Calculated properties

formula	symmetry	system	functional	remark	IP [eV]	observed
CuZrF6	C2/m	(001) surface, 4.1 Å film	HSE06	doubtful	11.08	-
BiSeBr	P3m1	sheet, 4 layers	HLE17	doubtful	6.27	-
CdPb₂Se₂Te	P3̄m1	(101̄0) surface plane, film thickness 11.1 Å	HSE06	-	5.25	-
orthorhombic antimony triselenide	Pnma	ultrathin sheet, 1L	rev-vdW-DF2	-	5.40	Sb2Se3 (orthorhombic, Pbnm setting, Pnma): ionisation energy = 5.13 eV ((100) face, XPS valence band edge and secondary electron cut-off)